| crystal | symmetry | case | observed | method | result |
|---|---|---|---|---|---|
| SnSi$_{5}$C$_{6}$ | #156 | - | - | PBEsol | lattice parameter along the a axis 3.163 angstrom; unit cell dimension c 15.59 angstrom |
| Cd$_{2}$Hg$_{3}$ZnTe$_{6}$ | #8 | - | - | LDA | lattice parameter along the a axis 7.774 angstrom; lattice parameter b 13.47 angstrom; unit cell dimension c 7.393 angstrom; calculated density 7.110 g/cm3; average distance from each atom to its closest neighbor 2.710 angstrom; conventional unit-cell parameter β 90.02 deg |
| ordered Si$_{0.5}$Ge$_{0.5}$O$_{2}$ | #109 | - | - | r2SCAN | lattice parameter along the a axis 6.082 angstrom; unit cell dimension c 5.556 angstrom; calculated density 5.323 g/cm3; average distance from each atom to its closest neighbor 1.785 angstrom; shortest interatomic distance 1.761 angstrom |
| ordered In$_{0.75}$Ga$_{0.25}$Se | #156 | - | - | PBE+D3(BJ) | lattice parameter along the a axis 3.963 angstrom; unit cell dimension c 16.59 angstrom |
| ordered Mg$_{0.5}$Cd$_{0.5}$S$_{0.25}$Te$_{0.75}$ | #25 | Ga$_{Cd}$ defect (next to 4 Te), on 1 of 8 sublattice sites | - | r2SCAN | lattice parameter along the a axis 4.496 angstrom; lattice parameter b 8.976 angstrom; unit cell dimension c 6.239 angstrom; mean distance between the dopant and its 4 nearest neighbours 2.753 angstrom; relative change in mean atomic volume -0.117 % |
| YbBiSb | Amm2 | - | - | PBE | lattice parameter along the a axis 4.547 angstrom; lattice parameter b 4.562 angstrom; unit cell dimension c 16.68 angstrom; calculated density 9.669 g/cm3; average distance from each atom to its closest neighbor 3.219 angstrom; shortest interatomic distance 3.163 angstrom |
| Pt2InAs | Pmn21 | - | - | PBEsol | lattice parameter along the a axis 3.709 angstrom; lattice parameter b 6.272 angstrom; unit cell dimension c 6.089 angstrom; calculated density 13.60 g/cm3; average distance from each atom to its closest neighbor 2.569 angstrom; shortest interatomic distance 2.515 angstrom |
| ordered ZnS$_{0.5}$Se$_{0.5}$ | #156 | - | - | PBE | lattice parameter along the a axis 3.942 angstrom; unit cell dimension c 6.475 angstrom; calculated density 4.607 g/cm3; average distance from each atom to its closest neighbor 2.389 angstrom; shortest interatomic distance 2.358 angstrom |
| InCu7O4 | C2/m | - | - | r2SCAN | lattice parameter along the a axis 6.343 angstrom; lattice parameter b 5.975 angstrom; unit cell dimension c 9.091 angstrom |
| AgBS$_{2}$ | #122 | Pb$_{Ag}$ defect, doped with 25% lead | - | PBE | lattice parameter along the a axis 5.657 angstrom; unit cell dimension c 8.437 angstrom; mean distance between the dopant and its 4 nearest neighbours 2.883 angstrom; relative change in mean atomic volume 2.799 % |
| PdNi | C2/m | Ag substituting for Ni, 5.56% Ag | - | PBEsol | lattice parameter along the a axis 8.791 angstrom; lattice parameter b 2.673 angstrom; unit cell dimension c 4.467 angstrom; mean distance between the dopant and its 12 nearest neighbours 2.675 angstrom; relative change in mean atomic volume 1.395 % |
| SnCuO2 | P4/nmm | - | - | PBEsol | lattice parameter along the a axis 3.804 angstrom; unit cell dimension c 8.727 angstrom; calculated density 5.634 g/cm3; average distance from each atom to its closest neighbor 2.091 angstrom; shortest interatomic distance 1.958 angstrom |
| HfSiO4 | Cmmm | - | HfSiO4 (zircon type (hafnon), I41/amd): density 6.97 g/cm³ (synthetic) | PBEsol | lattice parameter along the a axis 6.364 angstrom; lattice parameter b 6.529 angstrom; unit cell dimension c 2.957 angstrom; calculated density 7.314 g/cm3; average distance from each atom to its closest neighbor 1.855 angstrom; shortest interatomic distance 1.774 angstrom |
| WSeTe | P3m1 | - | - | rev-vdW-DF2 | lattice parameter along the a axis 3.416 angstrom; unit cell dimension c 27.20 angstrom |
| OsFe$_{3}$B$_{4}$ | #6 | - | - | PBE | lattice parameter along the a axis 4.101 angstrom; lattice parameter b 2.956 angstrom; unit cell dimension c 5.672 angstrom; calculated density 9.684 g/cm3; average distance from each atom to its closest neighbor 1.976 angstrom; conventional unit-cell parameter β 90.05 deg |
| HgSnNP | #156 | - | - | PBE | lattice parameter along the a axis 3.929 angstrom; unit cell dimension c 6.533 angstrom |
| TaMoSe$_{2}$Te$_{2}$ | #156 | - | - | r²SCAN+D3(BJ) | lattice parameter along the a axis 3.493 angstrom; unit cell dimension c 13.52 angstrom |
| SbNbTe$_{4}$ | #10 | Sn$_{Nb}$ defect, on 1 of 4 sublattice sites | - | PBEsol | lattice parameter along the a axis 6.119 angstrom; lattice parameter b 3.951 angstrom; unit cell dimension c 7.403 angstrom; mean distance between the dopant and its 6 nearest neighbours 2.971 angstrom; relative change in mean atomic volume 1.725 % |
| In7GaSe8 | Pm | P substituting for Se (site 8 of 8), 6.25% P | - | PBE+D3(BJ) | lattice parameter along the a axis 6.967 angstrom; lattice parameter b 4.016 angstrom; unit cell dimension c 16.37 angstrom; mean distance between the dopant and its 3 nearest neighbours 2.512 angstrom; relative change in mean atomic volume -0.875 % |
| α-TiCl3 | R-3 | Cd substituting for Ti, 12.5% Cd | - | PBE+D3(BJ) | lattice parameter along the a axis 6.051 angstrom; unit cell dimension c 17.64 angstrom; mean distance between the dopant and its 6 nearest neighbours 2.610 angstrom; relative change in mean atomic volume 3.396 % |
| ε-AuSn$_{2}$ | - | - | a = 6.86 Å (oP24, on the paper's own axes), density 10.07 g/cm³ (ε, orthorhombic) | PBE | lattice parameter along the a axis 7.048 angstrom; lattice parameter b 7.159 angstrom; unit cell dimension c 12.11 angstrom; calculated density 9.443 g/cm3; average distance from each atom to its closest neighbor 2.790 angstrom; shortest interatomic distance 2.787 angstrom |
| KLiTe | #129 | As$_{Te}$ defect, 1-in-8 doping, with -1% equibiaxial strain parallel to (001) | - | PBE | lattice parameter along the a axis 4.795 angstrom; unit cell dimension c 7.777 angstrom; mean distance between the dopant and its 4 nearest neighbours 2.728 angstrom; relative change in mean atomic volume -0.719 % |
| GeSb$_{2}$SeTe$_{3}$ | #160 | P$_{Te}$ defect (next to 3 Sb), on 1 of 12 sublattice sites | - | rev-vdW-DF2 | lattice parameter along the a axis 4.170 angstrom; unit cell dimension c 40.64 angstrom; mean distance between the dopant and its 3 nearest neighbours 2.664 angstrom; relative change in mean atomic volume -2.479 % |
| PdNiGe$_{2}$ | #31 | - | - | PBE | lattice parameter along the a axis 3.554 angstrom; lattice parameter b 5.629 angstrom; unit cell dimension c 6.098 angstrom; calculated density 8.450 g/cm3; average distance from each atom to its closest neighbor 2.440 angstrom; shortest interatomic distance 2.430 angstrom |
| SiSSe | #156 | - | - | PBE+D3(BJ) | lattice parameter along the a axis 3.371 angstrom; unit cell dimension c 5.875 angstrom |
| rock-salt ScN | - | - | a = 4.509 Å (diffraction) | PBEsol | lattice parameter along the a axis 4.473 angstrom |
| CeLaTa$_{2}$S$_{2}$ | #99 | - | - | PBE | lattice parameter along the a axis 3.895 angstrom; unit cell dimension c 9.518 angstrom |
| InAl$_{2}$P$_{3}$ | #156 | Si$_{Al}$ defect (site 2 of 2), on 1 of 8 sublattice sites | - | PBEsol | lattice parameter along the a axis 3.963 angstrom; unit cell dimension c 9.622 angstrom; mean distance between the dopant and its 4 nearest neighbours 2.327 angstrom; relative change in mean atomic volume -1.002 % |
| ordered W$_{0.5}$Mo$_{0.5}$N | #26 | - | - | r2SCAN | lattice parameter along the a axis 2.854 angstrom; lattice parameter b 5.014 angstrom; unit cell dimension c 5.658 angstrom |
| Hf2CO | R-3m | - | - | PBEsol | lattice parameter along the a axis 3.229 angstrom; unit cell dimension c 15.92 angstrom |
| cubic perovskite KMgH$_{3}$ | - | Ba$_{K}$ defect, on 1 of 8 sublattice sites | - | r2SCAN | lattice parameter along the a axis 4.030 angstrom; mean distance between the dopant and its 12 nearest neighbours 2.780 angstrom; relative change in mean atomic volume 3.421 % |
| ZnN$_{2}$O$_{6}$ | #205 | - | - | PBEsol | lattice parameter along the a axis 7.495 angstrom |